DFT results

DFT-LDA run on ordered Sc0.5Al0.5N [Pna21] (remark: doubtful: it includes the strain energy of another functional's geometry) finished: ΔHf = -1.85 eV/atom
GGA-PBEsol run on VNbSi2 [Pmmm] finished: ΔHf = -0.37 eV/atom
r2SCAN+D3(BJ) run on InTe (indium monotelluride) [P63/mmc], on the lattice of InSe (remark: without LO-TO splitting) finished: highest Γ-point phonon frequency = 243 cm^-1
MACE-MPA-0 (machine-learned potential) run on AlTaO4 [Cmc21] finished: cell volume per atom = 12.2 Å^3/atom; vs lab value: AlTaO4 (C2/m): volume = 11.73 Å³/atom (diffraction)